DFT results

Ge₂Nb₄GaSiSb₄ [I4̄2m] by optB88-vdW (remark: doubtful: it includes the strain energy of another functional's geometry) => ΔH_f -0.23 eV per atom
ordered Mg₀.₅Cd₀.₅Se₀.₅S₀.₅ [Pmm2] by PET-OMat-S (machine-learned potential) => volume 21.0 Å^3/atom
Cu₂ZnGeTe₃S [Cm], uniaxial [010] strain of +2.4% by HSE06 => computed E_g 0.51 eV
reidite-type HfSiO₄, biaxially strained by +2.4% in the (110) plane by MACE-MPA-0 (machine-learned potential) => volume 10.2 Å^3/atom [experimental value: unstrained HfSiO4 (I41/amd): volume 10.73 Å³/atom (diffraction)]
SnGeC [P3m1] by PBEsol => density of states within about 0.4 eV of the Fermi energy 0.348 states/eV per atom
ZnGaPO [Pca2₁] by WC => computed E_g 0.99 eV
lead titanium niobium oxide (Pb₂TiNbO₆) [P4/mmm] by HSE06 => volume 12.7 Å^3/atom
rubidium lithium selenide (RbLiSe) [P4/nmm] by LDA => ΔH_f -1.25 eV per atom
KSnSe₂S [P1̄] by r²SCAN => mean nearest-neighbour distance of Se 2.550 angstrom
ScSbFe2O6 [R3] by optB86b-vdW (remark: not the ground state) => density of states within about 0.2 eV of the Fermi energy 0.634 states/eV per atom, spin polarization near the Fermi level -100 %, largest single-site spin moment (m_max) 3.594 μB
CaZn₃SSe₃ [P3m1] by PET-MAD-S 1.6 (machine-learned potential) => volume 24.6 Å^3/atom
ordered Sr₁.₅Ca₀.₅NF [R3̄m] by r²SCAN => lattice parameter a 7.387 angstrom, lattice parameter c 18.38 angstrom, ρ_calc 4.231 g/cm^3, ⟨d_NN⟩ 2.543 angstrom